1. BiS2 (C2/m, No. 12): PET-MAD-S 1.6+D3(BJ) (machine-learned potential) volume 24.0 Å³/atom
2. Ta2MgO6 (P42/mnm, No. 136), under uniaxial strain of +3% in the [110] direction: DFT-r2SCAN volume 11.7 Å³/atom [measured: unstrained Ta2MgO6 (P42/mnm): volume 11.38 Å³/atom (diffraction)]
3. LaRbS2 (R-3m, No. 166): CHGNet 0.3.0 (machine-learned potential) volume 31.1 Å³/atom [measured: volume 30.54 Å³/atom (293 K, diffraction)]
4. Sc6PSb5 (C2/m): PET-MAD-S 1.6 (machine-learned potential) volume 24.4 Å³/atom
5. GaZnAg2Pd4 (P4/mmm, No. 123): DFT-r2SCAN volume 15.1 Å³/atom
6. Ga2Ag2La (I4/mmm, No. 139): PET-OMat-S (machine-learned potential) volume 21.5 Å³/atom
7. MgSiAsP (C2, No. 5), C2 configuration: DFT-r2SCAN volume 22.0 Å³/atom
8. GaMnNbC (P-6m2, No. 187): PET-OMat-S (machine-learned potential) volume 13.0 Å³/atom
9. BAsH5Br (Cmc21, No. 36): HSE06+D3 volume 15.4 Å³/atom
10. AgPd4 (R-3m, No. 166): EAM (force field) volume 15.1 Å³/atom
11. GeSi5 (R32, No. 155): DFT-PBEsol volume 20.5 Å³/atom
12. AuMo2 (I4/mmm, No. 139), at a pressure of 15 GPa: mBEEF volume 14.9 Å³/atom
13. Zr9Pd11 (I4/m), at 4 GPa: PET-OMat-S (machine-learned potential) volume 18.1 Å³/atom
14. ZrCaN2 (R-3m, No. 166): vdW-DF3-opt2 volume 13.2 Å³/atom
15. HgKF3 (Pm-3m, No. 221): DFT-PBEsol volume 18.4 Å³/atom [measured: HgKF3 (Cmmm): volume 17.15 Å³/atom (diffraction)]
16. Ca2GeSe4 (Cmmm): SevenNet-l3i5 (machine-learned potential) volume 28.2 Å³/atom